Computed values

Calculations on rhombohedral LaBiAl2O6 in R32 with DFT (PBEsol) yield a length of lattice vector a of 5.356 angstrom and a unit-cell parameter c of 12.99 angstrom.

Calculations on Ge substituting for Ga in InGaS3 in R32 (12.5% Ge) with DFT (PBEsol) yield a length of lattice vector a of 6.383 angstrom, a unit-cell parameter c of 17.11 angstrom, an average distance from the dopant site to its 6 nearest neighbors of 2.523 angstrom and a change in average atomic volume of 0.766 %.

With DFT (PBEsol), we obtain for Al_{Cd} in rhombohedral CdHgS2 in R3m (1-in-7 replacement) a length of lattice vector a of 4.142 angstrom, a unit-cell parameter c of 20.11 angstrom, an average distance from the dopant site to its 4 nearest neighbors of 2.294 angstrom and a change in average atomic volume of -0.607 %.

With DFT (PBE), we obtain for alpha-CsSnI3 in Pm-3m a length of lattice vector a of 6.282 angstrom, a volumetric mass density of 4.236 g/cm³, an average nearest-neighbour interatomic distance of 3.401 angstrom and an average distance between Cs and its 12 nearest neighbours of 4.442 angstrom. In the lab, it shows a = 6.219 Å (α, cubic perovskite, high-temperature phase, stable above 426 K).

With DFT (PBEsol), we obtain for rhombohedral HgSiN2 in R3m a length of lattice vector a of 3.121 angstrom and a unit-cell parameter c of 17.61 angstrom.

Calculations on hexagonal NbReSi in P-62m with r2SCAN meta-GGA yield a length of lattice vector a of 6.831 angstrom and a unit-cell parameter c of 3.310 angstrom. In experiments on NbReSi (P-62m), a = 6.719, c = 3.485 Å (hexagonal ZrNiAl-type, 300 K, powder XRD).

With r2SCAN meta-GGA, we obtain for Pb_{Ti} in orthorhombic HfTiN2 in Pmmn (1-in-8 replacement) a length of lattice vector a of 3.098 angstrom, a b lattice parameter of 5.375 angstrom, a unit-cell parameter c of 5.313 angstrom, an average distance from the dopant site to its 6 nearest neighbors of 2.408 angstrom and a change in average atomic volume of 4.439 %.

Calculations on Br_{Se} (next to 3 Ta) in hexagonal TaWSe4 in P-6m2 (1-in-16 replacement) with rev-vdW-DF2 yield a length of lattice vector a of 3.373 angstrom, a unit-cell parameter c of 13.05 angstrom, an average distance from the dopant site to its 3 nearest neighbors of 2.690 angstrom and a change in average atomic volume of 0.262 %.

With DFT (PBE), we obtain for orthorhombic PdPtS2 in Pmm2 a length of lattice vector a of 3.532 angstrom, a b lattice parameter of 6.134 angstrom and a unit-cell parameter c of 10.61 angstrom.

With DFT (PBEsol), we obtain for P_{C} (next to 4 Nb and 2 Ta) in monoclinic TaNbC in P2/m (1-in-8 replacement) a length of lattice vector a of 4.958 angstrom, a b lattice parameter of 3.138 angstrom, a unit-cell parameter c of 5.444 angstrom, an average distance from the dopant site to its 6 nearest neighbors of 2.339 angstrom and a change in average atomic volume of 2.934 %.

With DFT (PBEsol), we obtain for LaPtSb in F-43m a length of lattice vector a of 6.765 angstrom.

Calculations on tetragonal PtNiSi2 in P4mm with r2SCAN meta-GGA yield a length of lattice vector a of 3.288 angstrom, a unit-cell parameter c of 4.833 angstrom, a volumetric mass density of 9.851 g/cm³, an average nearest-neighbour interatomic distance of 2.346 angstrom and a minimum distance between any two atoms of 2.295 angstrom.

With r2SCAN meta-GGA, we obtain for orthorhombic GeZrO4 in Cmmm a length of lattice vector a of 6.529 angstrom, a b lattice parameter of 6.682 angstrom, a unit-cell parameter c of 3.066 angstrom, a volumetric mass density of 5.657 g/cm³, an average nearest-neighbour interatomic distance of 1.938 angstrom and a minimum distance between any two atoms of 1.881 angstrom.

With r2SCAN meta-GGA, we obtain for W_{Hf} in trigonal Ti2HfCN2 in P3m1 (1-in-4 replacement) a length of lattice vector a of 3.086 angstrom, a unit-cell parameter c of 7.520 angstrom, an average distance from the dopant site to its 6 nearest neighbors of 2.207 angstrom and a change in average atomic volume of -1.379 %.

Calculations on C_{N} (site 4 of 4) in trigonal WMoN2 in P3m1 (1-in-16 replacement) with DFT-LDA yield a length of lattice vector a of 2.821 angstrom, a unit-cell parameter c of 11.33 angstrom, an average distance from the dopant site to its 6 nearest neighbors of 2.137 angstrom and a change in average atomic volume of 0.224 %.

Calculations on Nb_{Sn} (next to 6 S) in trigonal Sn3S4Se2 in P-3m1 (1-in-12 replacement) with PBE+D3(BJ) yield a length of lattice vector a of 3.720 angstrom, a unit-cell parameter c of 17.59 angstrom, an average distance from the dopant site to its 6 nearest neighbors of 2.495 angstrom and a change in average atomic volume of -1.128 %.